Formula	Symmetry	System	Theory	Computed minimum vertical band gap [eV]	experiment
AlInMgO₄	R3m	uniaxial ε_[0001] = +3%, ε⊥ = 0	PBEsol0	4.918	-
IGZO	R3m	under 16 GPa	PBEsol+U	1.957	InGaZnO4 (R-3m) at ambient pressure: band gap = 3.27 eV (powder, optical gap)
K3SbSe3	R3m	on the lattice of K3SbTe3	AM05	2.127	-
Mo₃Te₈W	Imm2	biaxially strained by +1.5% in the (010) plane	GW (G₀W₀@r²SCAN)	1.211	-
lithium sulfide	Pnma	-	HSE06	5.177	-
InN₄ScY₂	Cmmm	-	AM05	0.773	-
cesium nitrate	Pmmn	biaxially strained by +2% in the (100) plane	r²SCAN+D3(BJ)	3.715	-
Ba₂Ca₂GeSe₈Si	Pm	-	DD-RSH-CAM	3.345	-
Cl₆Ge₂Pb	C2/m	-	HSE06	3.833	-
tetradymite (Bi₂STe₂)	R3̄m	-	r²SCAN+D3(BJ)	0.606	band gap = 0.22 eV (polycrystal, from the Seebeck coefficient against temperature)
rhombohedral tungsten disulfide	-	+4.5% (0001) biaxial strain, out-of-plane dimension fixed	HSE06+D3(BJ)	1.748	unstrained WS2 (3R, R3m): smallest direct gap = 2.06 eV (77 K, A exciton transition energy, exciton binding not added)
Cu2SiS3	Cmc21	+2.25% biaxial strain in the (010) plane	HSE06	2.506	unstrained Cu2SiS3 (Cc): band gap = 2.56 eV (powder)
lanthanum ditelluride	C2/m	-0.75% [100] uniaxial strain	HSE06	1.448	-
AgGaSSe₂Zn	P1	-	GW (G₀W₀@r²SCAN)	1.479	-
La2S2BrI	Pmm2	-	r²SCAN+D4	3.265	-
BrHIY	P6₃mc	under 1 GPa	r²SCAN+D3(BJ)	3.707	-
chalcostibite copper antimony disulfide	-	-	TASK	1.337	smallest direct gap = 1.6 eV (300 K, optical absorption)
BeSe₂Zn	I4̄2d	+1.5% [110]/[001] shear strain	TASK	4.006	-
B3 aluminum antimonide	-	+1.5% [110]/[001] shear strain	PBEsol	1.431	unstrained AlSb (F-43m): smallest direct gap = 2.2 eV
Ba₃O₄Pt	I4/mmm	-	HSE06	3.098	-
CsF₆KPb	P3m1	-3% (0001) biaxial strain, out-of-plane dimension fixed	OFR2	3.706	-
CsGaS₂	R3̄m	-	HSE06	2.788	-
MgSe₃TeZn₃	Amm2	biaxially strained by +3% in the (001) plane	PBEsol	1.107	-
sulfur trioxide	P2₁/c	-	evGW@r²SCAN	10.39	-